Computed values

When Cs4KNiO4 (P21/c) is calculated with r2SCAN+U, the Debye velocity vD is 1.45 km/s, the maximum speed of sound in any direction is 3.21 km/s, the min. single-crystal sound speed (all directions) is 0.97 km/s, the Zac (polycrystalline) is 11.7 MRayl and the κ_min (Cahill, 300 K) is 0.33 W/m·K.

When Mg6Se7 (P-3m1) (temperature: 300) is calculated with Boltzmann equation in r2SCAN+rVV10, the directionally averaged lattice thermal conductivity κL at room temperature from the r2SCAN phonon BTE is 2.12 W/m·K, the lattice thermal conductivity along the least conductive direction at room temperature (dispersion-corrected r2SCAN) is 1.68 W/m·K, the maximum-to-minimum directional phonon thermal conductivity ratio at room temperature from vdW-corrected r²SCAN is 1.4, the average frequency-normalised phonon broadening at room temperature from r2SCAN including dispersion interactions is 4.5 % and the Wigner coherence term as a fraction of the total lattice thermal conductivity at room temperature (r2SCAN, Boltzmann transport) is 16.33 %.

When orthorhombic Ba₉Pb₁₆Zr₆Ti₂O₂₅Se₂S₁₄ (Fmm2) (gap: HSE06, wavelength: 325, period: 89, width: 27, height: 134) is calculated with r2SCAN with the gap of HSE06, with independent particles, the 325 nm refractive index (RI) of the film is 2.53 and the extinction coefficient κ of the film at a wavelength of 325 nm is 2.62.

Measurements on GaTe0.5Se0.5 (alloy, monoclinic, C2/m) find a band gap of 1.8 eV (nanostructure, photoluminescence). We ran r2SCAN+rVV10 on Ga2TeSe (R3m) and found that its computed smallest valence-to-conduction band separation at the same k-point is 0.88 eV.

When trigonal Sn₂Sb₂Te₂Se₃ (P-3m1) is calculated with hybrid DFT (HSE06), the computed smallest valence-to-conduction band separation at the same k-point is 0.22 eV.

When orthorhombic Pt₇S₈ (Pmmm) is calculated with r2SCAN+rVV10, the magnetic moment is 0.0 μB/atom.

When tetragonal Ag₂AlBSe₄ (I-4) is calculated with a model fitted to full electron-phonon transport (PBEsol, on bands fitted to HSE06's), the optimized power factor S²σ for electron doping (directional mean, model calibrated on full matrix elements) is 7.4 μW/(cm K²).

We ran DFT (r2SCAN) on a (001)-oriented surface of orthorhombic Sr₇Ru₃O₁₃ (Pbam) and found that its surface energy γ is 0.7 J/m^2.

When a (102)-oriented surface of kesterite-type copper zinc silicon sulfide is calculated with DFT (r2SCAN) (remark: may be polar), the surface energy γ is 0.7 J/m^2.

When PdSiS (P213) is calculated with r2SCAN+rVV10, the formation enthalpy is -0.5 eV atom⁻¹.

We ran Boltzmann equation in the hybrid HSE06 on hexagonal vanadium monosulfide (P6₃/mmc) and found that its mean fractional phonon linewidth ⟨Γ/ω⟩ at room temperature from HSE06 is 0.7 %.

We ran DFT (r2SCAN) on orthorhombic CaPtO₃ (Cmcm) and found that its high-frequency dielectric constant ε∞ (r2SCAN) is 6.39.

When rhombohedral ZnSb₂Se (R3m) is calculated with hybrid DFT (HSE06), the computed electronic band gap is 0.6 eV.

When RbAgHgTe2 (Pnma) is calculated with HSE06+D3, the computed smallest valence-to-conduction band separation at the same k-point is 0.70 eV, the computed electronic band gap Eg with SOC included is 0.56 eV, the crystallographic density Dx is 7.19 g/cc and the energy relative to competing phases is -11 meV atom⁻¹.

We ran DFT (r2SCAN) on monoclinic Ni₂(PO₄)F (Cc) and found that its magnetic moment is 0.0 μB/atom.

When rhombohedral AlCrF₆ (R-3) (temperature: 300) is calculated with Boltzmann equation in PET-OMat, on a structure that the potential relaxed and DFT didn't (remark: without scattering by spins), the MLIP-based phonon thermal conductivity in the b direction at room temperature from Boltzmann transport theory is 8.96 W/m·K and the MLIP-based BTE lattice thermal conductivity along c at room temperature is 13.41 W/m·K.